Calculated properties

| formula | symmetry | system | expt. | method | remark | volume [Å³/atom] |
|---|---|---|---|---|---|---|
| HfSn3O8 | P-4m2, #115 | uniaxially strained by -1% along [001] | - | SevenNet-l3i5+D3(BJ) (machine-learned potential) | - | 14 |
| Rb3CuI2 | Immm, #71 | - | - | DFT (LDA) | - | 43 |
| Cd3Mg4S6Se | R3m, #160 | - | - | optPBE-vdW | - | 25 |
| magnesium telluride (MgTe) | R3m, #160 | - | MgTe (P63mc): volume 32.42 Å³/atom (diffraction) | DFT (LDA) | - | 32 |
| CsNdO2 | R-3m, #166 | - | CsNdO2 (P63/mmc): volume 20.03 Å³/atom (diffraction) | DFT (PBEsol) | - | 19 |
| Sn2SiC | P3m1, #156 | - | - | mBEEF | - | 22 |
| ordered Zn0.75Hg0.25S | P-43m, #215 | - | - | hybrid DFT (HSE06) | - | 21 |
| NaGeAs | P63mc, #186 | - | - | AM05 | - | 24 |
| AlGaNAs | Pmc21 | - | - | hybrid DFT (HSE06) | - | 16 |
| Sr2MnO2Cl2 | I4/mmm | +0.8% uniaxial strain along [001] | - | DFT (PBEsol) | - | 18 |
| CsMg2Cd2Bi3 | P4mm | - | - | PET-OMat-S (machine-learned potential) | - | 35 |
| Nb4InAlC2 | P-6m2, #187 | - | - | BEEF-vdW | - | 15 |
| Ba2N2H | C2/c, #15 | - | - | vdW-DF2 | - | 22 |
| Mg6In2O | P4/mmm, #123 | - | - | DFT (LDA) | - | 18 |
| RaS2 | C2/c, #15 | - | - | DFT (r2SCAN) | - | 32 |
| Pb3SeTe2 | P-3m1, #164 | - | - | DFT (LDA) | - | 30 |
| LiZn2GaS4 | I-42m | at 5 GPa | - | MACE-MPA-0 (machine-learned potential) | - | 19 |
| HfTaSi2O7 | C2, #5 | - | - | CHGNet 0.3.0 (machine-learned potential) | - | 12 |
| In7P5As2 | R3m, #160 | - | - | GFN1-xTB (tight binding) | - | 27 |
| MgGeBi2 | I-42d | - | - | DFT (r2SCAN) | - | 34 |
| Cd4SSeTe2 | Amm2, #38 | - | - | DFT (LDA) | - | 29 |
| FeGa | Cmcm, #63 | - | FeGa (R-3m): volume 13.33 Å³/atom (diffraction) | vdW-DF2 | not the ground state | 14 |
| InAlP2 | P-4m2 | at 2 GPa | - | DFT (LDA) | - | 22 |
| Y2InGaN4 | Amm2, #38 | - | - | DFT (r2SCAN) | - | 16 |